## AgCuCdSiSe4 (space group I-4), +3.6% uniaxial strain along [110]
PBEsol results
remark: doubtful: the gap is so narrow that the bands may be crossed or inverted
computed band-gap energy: 0.12 eV

## β-tellurium(VI) oxide, uniaxially strained by +0.8% along [0001]
r2SCAN results
average volume per atom: 11.5 Å3/atom
experiment: unstrained TeO3 (R-3c): volume 11.27 Å³/atom (diffraction)

## rhombohedral TlHF2 (space group R-3m, #166)
PET-MAD-S 1.6 (machine-learned potential) results
average volume per atom: 19.4 Å3/atom

## rhombohedral HgCdS2 (space group R3m, #160), under 6 GPa pressure
HSE06 results
volumetric strain: -7.998 %

## monoclinic TeO2 (tellurium(IV) oxide) (space group C2/c, #15)
rev-vdW-DF2 results
remark: without LO-TO splitting
highest optical phonon frequency at Γ: 626 cm⁻¹
experiment: TeO2 (alpha-TeO2 tetragonal, P41212): highest zone-centre phonon 784 cm⁻¹ (single crystal, polarized Raman)

## orthorhombic Al3GaAs3Sb (space group Amm2, #38)
HISS results
average volume per atom: 24.1 Å3/atom

## Rh3Zn2Sb (space group P-3m1), +3% uniaxial strain along [11-20]
r2SCAN results
density of states within about 0.2 eV of the Fermi energy: 0.515 states/eV per atom
uniaxial stress (+ tensile, − compressive): 5.224 GPa

## trigonal Ga3InPSb3 (space group P3m1, #156)
r2SCAN results
density of states within about 0.2 eV of the Fermi energy: 0.064 states/eV per atom

## CH3Cl (space group Cmc21), at 3 GPa
revM11 results
computed minimum direct energy gap: 13.30 eV

## InAlBP3 (space group P3m1)
LDA results
Debye temperature derived from elastic moduli: 444.9 K

## monoclinic Bi3AuNi (space group P2_1/m, #11)
HSE06 results
lowest optical phonon frequency at Γ (imaginary shown as negative): 27.04 cm⁻¹

## monoclinic Sn2Si3C3 (space group Pm, #6), +0.5% (100) biaxial strain
r2SCAN results
unit-cell parameter a: 5.008 angstrom
b-axis length: 3.156 angstrom
c-axis lattice parameter: 7.719 angstrom
theoretical density: 4.884 g/cm^3
mean NN distance: 1.969 angstrom
smallest first-neighbour distance of tin: 2.343 angstrom